First-principles data

Q: What does rev-vdW-DF2 give for tetragonal Sn₄Ta₄TeSe₃ (I4mm) (+2% (001) biaxial strain, out-of-plane dimension fixed)?
A: The theoretical VBM–CBM gap is 0.00 eV.

Q: What does DFT (LDA) give for hexagonal Sr₃PtIn₃Sn₂ (P6̄2m) (+0.5% [0001] uniaxial strain)?
A: The N(E) within ~0.2 eV of E_F is 0.400 states/eV per atom.

Q: What does DFT-r2SCAN give for trigonal Ta₃Ir₃Cu₄ (P3m1)?
A: The formation enthalpy is 0.15 eV per atom.

Q: What does mBEEF give for monoclinic C₁₆H₆Cl₂N₄ (P2₁/c) (at a pressure of 2 GPa)?
A: The directional harmonic mean hole mass ⟨1/m_h*⟩⁻¹ is 2.440 m_e.

Q: What does DFT-PBEsol give for LaGa6Al (P4/mmm) (+2% uniaxial strain along [110]) (remark: doubtful)?
A: The N(E) within ~0.2 eV of E_F is 0.378 states/eV per atom and the energy relative to the unstrained structure is -0.719 meV/atom.

Q: What does MACE-MPA-0 (machine-learned potential) give for alpha-molybdenum monoboride (-1.5% [001] uniaxial strain)?
A: The energy relative to the unstrained structure is 2.847 meV/atom and the σ_uniaxial (tensile > 0) is -5.918 GPa.

Task: estimate the DFT (LDA) result for monoclinic ScSb₃Se₄Te₂ (Cm).
Answer: directional harmonic mean hole mass ⟨1/m_h*⟩⁻¹ 0.619 m_e

Task: estimate the DFT-r2SCAN result for rhombohedral Mg₂ZrTiO₆ (R3).
Answer: a 5.174 Å, unit-cell edge length c 28.00 Å, ρ 4.354 g/cc, average nearest-neighbor distance ⟨d_NN⟩ 1.968 Å, smallest first-neighbour distance of oxygen 1.878 Å and longest O bond length in the first coordination shell 2.220 Å

Task: estimate the TM result for AlSiSbN4 (R3).
Answer: theoretical lowest direct bandgap 1.927 eV

Task: estimate the DFT-PBEsol result for hexagonal Pt₂Si₃ (P6₃/mmc) (+2% isotropic strain within the (101̄0) plane).
Answer: V/N 16.1 Å³/atom

Q: What does DFT-r2SCAN give for tetragonal Mg₂Pt₉Ni (P4/mmm)?
A: The bulk modulus B is 223 GPa.

Task: estimate the MACE-MPA-0 (machine-learned potential) result for monoclinic Na₂ScFeO₄ (P2/m).
Answer: bulk modulus B 108 GPa

Q: What does mBEEF give for tetragonal Ba₂RuPbS₆ (P4/mmm)?
A: The N(E) within ~0.2 eV of E_F is 0.410 states/eV per atom, the spin polarization P close to the Fermi level is -52.98 % and the largest atomic spin magnetic moment is 2.020 μB.

Q: What does DFT-r2SCAN give for trigonal Au₅In₄Bi (P3m1)?
A: The formation enthalpy is -0.12 eV per atom.

Task: estimate the DFT-PBEsol result for tetragonal Co₂Pd₂GeSi (P4mm).
Answer: N(E) within ~0.2 eV of E_F 1.249 states/eV per atom, spin polarization P close to the Fermi level -66.24 % and largest atomic spin magnetic moment 0.845 μB

Task: estimate the rev-vdW-DF2 result for rhombohedral phosphorus (R3̄m) (initialized in the C2/m phase).
Answer: V/N 18.1 Å³/atom
In the lab, P (Cmce) shows a volume of 19.03 Å³/atom (293 K, diffraction).

Task: estimate the MS1 result for monoclinic americium disulfide (P2₁/m) (remark: not the ground state).
Answer: N(E) within ~0.4 eV of E_F 1.560 states/eV per atom and largest atomic spin magnetic moment 6.127 μB

Q: What does PBEsol+D3(BJ) give for rhombohedral LaAlGa₂O₆ (R3̄)?
A: The theoretical VBM–CBM gap is 3.81 eV.

Task: estimate the EV93 result for monoclinic Cs₂KInCl₄ (Cm).
Answer: theoretical VBM–CBM gap 3.42 eV

Q: What does DFT-PBEsol give for rhombohedral Sc₄InGa₂N₇ (R3̄m) (at a pressure of 4.5 GPa)?
A: The theoretical VBM–CBM gap is 0.85 eV.

Task: estimate the DFT-HSE06 result for MgHfN2 (P3m1) (-1.5% biaxial strain in the (11-20) plane).
Answer: theoretical lowest direct bandgap 4.452 eV and direction-averaged in-plane stress σ_ip (positive for tension) -6.190 GPa

Q: What does DFT-r2SCAN give for orthorhombic titanium monoselenide (Pnma) (+1.6% [001] uniaxial strain)?
A: The a is 6.419 Å, the b-axis lattice constant is 3.476 Å, the unit-cell edge length c is 6.338 Å, the ρ is 5.958 g/cc, the average nearest-neighbor distance ⟨d_NN⟩ is 2.536 Å and the smallest first-neighbour distance of selenium is 2.536 Å.
In the lab, TiSe (Pnma) shows a = 6.462, b = 3.494, c = 6.222 Å (X-ray diffraction, on the paper's own axes).

Q: What does PET-OMAD-S (machine-learned potential) give for Nb5In3 (Cmmm)?
A: The formation enthalpy is 0.01 eV per atom.

Task: estimate the DFT-r2SCAN result for Zn2Ge (Fm-3m).
Answer: formation enthalpy 0.08 eV per atom

Q: What does DFT-HSE06 give for Au3Cu (Pmmn)?
A: The theoretical VBM–CBM gap is 0.00 eV.
In the lab, Au3Cu (ordered L1_2, Pm-3m) shows a band gap of 0 eV (metallic, no gap).

Q: What does DFT-HSE06 give for trigonal Hf₂C (P3̄m1) (using the Ta₂C cell parameters)?
A: The bulk modulus B is 266 GPa.

Q: What does DFT-r2SCAN give for monoclinic In₃Ga₄P₆As (Cm)?
A: The directional harmonic mean hole mass ⟨1/m_h*⟩⁻¹ is 0.201 m_e.

Task: estimate the DFT-PBEsol result for a sheet of SnMoTe4.
Answer: N(E) within ~0.2 eV of E_F 0.680 states/eV per atom

Q: What does HSE06+D3(BJ) give for C2H4Se2 (Pna21)?
A: The theoretical VBM–CBM gap is 2.43 eV.

Task: estimate the DFT (LDA) result for triclinic C₁₀H₁₆N₂O₈Pd (P1) (at a pressure of 0.5 GPa).
Answer: theoretical lowest direct bandgap 2.467 eV

Task: estimate the DFT-r2SCAN result for monoclinic Nb₃WCo₂Si₄ (C2).
Answer: mean distance between the tungsten site and the 15 closest atoms 2.882 Å

Task: estimate the DFT-r2SCAN result for TaNbPd (P4/nmm).
Answer: N(E) within ~0.2 eV of E_F 0.735 states/eV per atom